DFT results

Compound  Symmetry  System  Theory  Remark  Result  experiment
hexagonal WSi2  P6222  -1% biaxial strain in the (11-20) plane  DFT-PBEsol  -  volume per atom 13.1 Å³/atom  unstrained WSi2 (I4/mmm): volume = 13.48 Å³/atom (diffraction)
Ga4MgCdO8  F-43m, #216  -2% biaxial strain in the (001) plane  PBE+D3  -  electron effective mass 0.25 m0  -
Mo2Zr Laves phase  -  -0.8% uniaxial strain along [110]  EAM (force field)  -  volume per atom 18.0 Å³/atom  unstrained Mo2Zr (Fd-3m): volume = 17.92 Å³/atom (diffraction)
Ni5MnNbTa  P2_1/m, #11  -  DFT-PBE  -  largest atomic spin magnetic moment 2.500 μB  -
BiBaSe2Br  I4mm, #107  -  PBE+D3(BJ)  -  formation enthalpy -1.10 eV/atom  -
SnHfCd2O6  P4/m, #83  -  MACE-MPA-0 (machine-learned potential)  -  lowest ω_opt(Γ) (< 0 if imaginary) -101.6 cm-1  -
SnZnI4  -  isolated sheet  DFT-HSE06  -  ionisation energy 6.07 eV  -
HgCd7Te8  Cm, #8  -  DFT-PBEsol  -  formation enthalpy -0.34 eV/atom  -
rock-salt GaN  Fm-3m  +1.6% uniaxial strain along [111]  DFT-PBE  doubtful: the gap is so narrow that the bands may be inverted  electron effective mass 0.22 m0  unstrained GaN (P63mc): electron mass = 0.22 m_e (300 K, experimental literature value)
Sn2CuAg5  Pmm2, #25  -1% uniaxial strain along [010]  PET-OMAD-S (machine-learned potential)  -  volume per atom 17.4 Å³/atom  -
Ru2LaNaO6  P4/mmm, #123  -  DFT-PBE  -  DOS within ~0.2 eV of E_F 0.696 states/eV per atom; degree of spin polarisation around E_F 11.41 %; largest atomic spin magnetic moment 0.346 μB  -
NbWSSe3  -  isolated sheet  DFT-r2SCAN  doubtful  vacuum work function 5.56 eV  -
Mg3SeTe2  Imm2  -  PET-MAD-S 1.6 (machine-learned potential)  -  lowest ω_opt(Γ) (< 0 if imaginary) 52.37 cm-1  -
SnZrCa2O6  P4/mmm, #123  -  DFT-PBE  -  electron effective mass 0.30 m0  -
FeLiC2O6  R32, #155  -  SCAN  doubtful  hole effective mass (harmonic mean over directions) 2.875 m0  -
PbNi6Sb  P4/mmm, #123  -  DFT-PBEsol  doubtful: it includes the strain energy of another functional's geometry  formation enthalpy -0.04 eV/atom  -